With DFT-r2SCAN, we obtain for V9N4 in R-3m, no. 166 a net spin moment of 0.0 μB/atom.

With DFT-r2SCAN, we obtain for WIr2 in Pnma, no. 62 a bulk elastic modulus of 370 GPa.

Calculations on a (120)-oriented surface of ordered In0.5Al0.5P in Pmc21, no. 26 with r2SCAN+rVV10 yield a surface energy of 0.9 J m⁻².

Calculations on TeSe3 in P3121 with G0W0 with spin-orbit coupling yield a calculated band-gap energy of 1.3 eV.

Calculations on BaCaTi2O6 in R3 with DFT-HSE06 yield a volume of 12 Å3/atom.

With r2SCAN+U, we obtain for a (010)-oriented surface of Ca2VWO6 in P21/c, no. 14 a surface energy of 1.4 J m⁻².

Calculations on the (210) surface of Mo3Zn in Pm-3n with DFT-r2SCAN yield a work function of 4.4 eV.

With DFT-r2SCAN, we obtain for Ni6Au11Ge7 in P21, no. 4 a net spin moment of 0.0 μB/atom.

With r2SCAN+rVV10, we obtain for the (113) surface of CsYTe4 in P4/nmm a surface energy of 0.3 J m⁻².

Calculations on Rb8K8Na7InAl8F48 in Fm-3m, no. 225 with DFT-r2SCAN yield a shear modulus of 28 GPa and an E-modulus of 72 GPa.

Measurements on MgSiAs2 (I-42d) find a band gap of 1.83 eV. Calculations on MgSiAs2 in Pna21, no. 33 with DFT-HSE06 yield a calculated smallest direct gap of 2.30 eV.

Calculations on BaNi2Ge2 in I4/mmm, no. 139 with r2SCAN+rVV10 yield a calculated band-gap energy of 0.0 eV.

With DFT-r2SCAN, we obtain for a (210)-oriented surface of B27 TiSi a surface energy of 1.6 J m⁻².

With DFT-r2SCAN, we obtain for a (100)-oriented surface of Ti2MnRu3Si2 in P-4m2, no. 115 a surface energy of 2.3 J m⁻².

With DFT-r2SCAN, we obtain for Sr4Ca9Cd4O17 in P4/mmm a volume of 15 Å3/atom.

Calculations on a (0001)-oriented surface of Ti5Mo2Zn2C6 in R-3m, no. 166 with the study of adsorption in HSE06+D4 (starting from r2SCAN's structures) yield an E_ads(H) from HSE06+D4 of -0.43 eV.

Calculations on a (010)-oriented surface of RbKLa2S4 in Pnma, no. 62 with r2SCAN+rVV10 (remark: may be polar) yield a surface energy of 1.2 J m⁻².

Calculations on kyawthuite (BiSbO4) in C2/c with DD-RSH-CAM with spin-orbit coupling yield a calculated lowest direct band-to-band transition energy minus band gap in DD-RSH-CAM of 0.34 eV.

With DFT-PBEsol, we obtain for Ti8O15 in C2/m, no. 12 a bulk elastic modulus of 182 GPa.

Calculations on Y2SnTe in R-3m, no. 166 with DFT-r2SCAN yield a net spin moment of 0.0 μB/atom.

With DFT-r2SCAN, we obtain for La4Y8Ni8Cu4Si20SeS3 in Pmm2, no. 25 a calculated band-gap energy of 0.0 eV.

Calculations on BiCuOS in P4/nmm, no. 129 with rev-vdW-DF2 yield a heat of formation of -0.8 eV atom⁻¹.

Calculations on Y5W6O26 in P-1, no. 2 with r2SCAN+U yield a bulk elastic modulus of 75 GPa.

Calculations on MgNiIr in Cmcm, no. 63 with DFT-PBEsol yield a shear modulus of 72 GPa and an E-modulus of 190 GPa.

With DFT-r2SCAN, we obtain for L21 Co2TaGa a largest local moment of 1.16 Bohr magnetons, a μ_0M_s of 0.45 T, a magnitude of the spin polarization at the Fermi level of 100 % and a FM stabilisation energy against the most favourable competing order of 130 meV per magnetic atom.

With DFT-r2SCAN, we obtain for Sr3MoO6 in P1, no. 1 a crystallographic density Dx of 5.31 g/cm^3, a formation energy with respect to competing phases of -19 meV atom⁻¹ and an atomisation energy per atom of 5.68 eV atom⁻¹.

Calculations on LaYTeO6 in P212121, no. 19 (without spin polarization) with DFT-r2SCAN yield a crystallographic density Dx of 5.81 g/cm^3 and an atomisation energy per atom of 5.81 eV atom⁻¹.

Calculations on a (10-14)-oriented surface of Hf2OsC in R-3m, no. 166 with DFT-r2SCAN yield a work function of 3.9 eV.

Calculations on Ba2AlB4O9Cl in P42nm, no. 102 with DFT-r2SCAN yield a shear modulus of 34 GPa and an E-modulus of 87 GPa.

With DFT-r2SCAN, we obtain for α-Zr in P63/mmc, no. 194 a heat of formation of 0.0 eV atom⁻¹.

With r2SCAN+U, we obtain for Lu7MgW4O24 in P1, no. 1 (remark: the magnetic order is undecided) a largest local moment of 0.54 Bohr magnetons, a μ_0M_s of 0.03 T and a FM stabilisation energy against the most favourable competing order of 0.0 meV per magnetic atom.

Calculations on BaAg2SiTe4 in I222 with r2SCAN+rVV10 yield a heat of formation of -0.6 eV atom⁻¹.